{"compound": "Al1 Ni3 Pt1 Ti1", "space_group": "I4/mmm, No. 139", "method": "DFT-r2SCAN", "atomic volume [Å^3/atom]": 12.4}
{"compound": "C2 Nb4 P3 Sn1 Ta2", "space_group": "P-6m2, No. 187", "method": "DFT-r2SCAN", "atomic volume [Å^3/atom]": 15.1}
{"compound": "Br1 F2 In3", "space_group": "Pn-3m, No. 224", "method": "r2SCAN+rVV10", "atomic volume [Å^3/atom]": 33.2}
{"compound": "ordered Hf0.75Ti1.25C", "space_group": "R3m, No. 160", "method": "DFT-r2SCAN", "atomic volume [Å^3/atom]": 14.6}
{"compound": "orthorhombic perovskite scandium aluminate", "method": "DFT-r2SCAN", "atomic volume [Å^3/atom]": 9.3, "expt.": "volume 9.30 Å³/atom (283 K, diffraction)"}
{"compound": "Al1 C5 Hf4 Ta2", "space_group": "P-3m1, No. 164", "method": "DFT-r2SCAN", "atomic volume [Å^3/atom]": 13.3}
{"compound": "Nb2BS MAX phase", "method": "DFT-r2SCAN", "atomic volume [Å^3/atom]": 14.2}
{"compound": "O12 Ta3 Tl1 Y2", "space_group": "P2/c, No. 13", "method": "DFT-r2SCAN", "atomic volume [Å^3/atom]": 12.6}
{"compound": "YCo2Si2", "space_group": "I4/mmm", "method": "DFT-r2SCAN", "atomic volume [Å^3/atom]": 14.4}
{"compound": "C3 W7", "space_group": "P63, No. 173", "method": "DFT-r2SCAN", "atomic volume [Å^3/atom]": 12.8}
{"compound": "Te4 Zr5", "space_group": "I4/m, No. 87", "method": "DFT-r2SCAN", "atomic volume [Å^3/atom]": 25.4, "expt.": "volume 24.74 Å³/atom (293 K, diffraction)"}
{"compound": "Be1 N4 Si2 Sr1", "space_group": "P-62c, No. 190", "method": "DFT-r2SCAN", "atomic volume [Å^3/atom]": 12.0}
{"compound": "Ge1 O4 Pb1", "space_group": "Pbcn, No. 60", "method": "DFT-r2SCAN", "atomic volume [Å^3/atom]": 11.5}
{"compound": "Mn1 N4 Ti3", "space_group": "I4/mmm, No. 139", "method": "DFT-r2SCAN", "atomic volume [Å^3/atom]": 9.5}
{"compound": "calcium orthostannate", "space_group": "Pbam, No. 55", "method": "DFT-r2SCAN", "atomic volume [Å^3/atom]": 13.0, "expt.": "volume 13.02 Å³/atom (diffraction)"}
{"compound": "Hf1 In2 Rh2 Ru1", "space_group": "P4/nmm, No. 129", "method": "DFT-r2SCAN", "atomic volume [Å^3/atom]": 16.5}
{"compound": "Be2 Ge1 O4", "space_group": "I-42d, No. 122", "method": "DFT-PBEsol", "atomic volume [Å^3/atom]": 8.7}
{"compound": "C7 Ru1 W6", "space_group": "P-6m2, No. 187", "method": "DFT-r2SCAN", "atomic volume [Å^3/atom]": 10.3}
{"compound": "PbMg2O4", "space_group": "Imma", "method": "DFT-r2SCAN", "atomic volume [Å^3/atom]": 12.3}
{"compound": "Ta3 W1", "space_group": "Immm, No. 71", "method": "DFT-r2SCAN", "atomic volume [Å^3/atom]": 17.4}
{"compound": "Os2 Re1 Sc1 Ti1 Zr1", "space_group": "P4mm, No. 99", "method": "DFT-r2SCAN", "atomic volume [Å^3/atom]": 16.4}
{"compound": "B4 In1 Sc3", "space_group": "P-6m2, No. 187", "method": "DFT-r2SCAN", "atomic volume [Å^3/atom]": 13.2}
{"compound": "ordered CaSn0.75Ge0.25", "space_group": "Pmm2, No. 25", "method": "DFT-r2SCAN", "atomic volume [Å^3/atom]": 28.9}
{"compound": "Cr1 Ta1 V1", "space_group": "Imma, No. 74", "method": "DFT-r2SCAN", "atomic volume [Å^3/atom]": 14.3}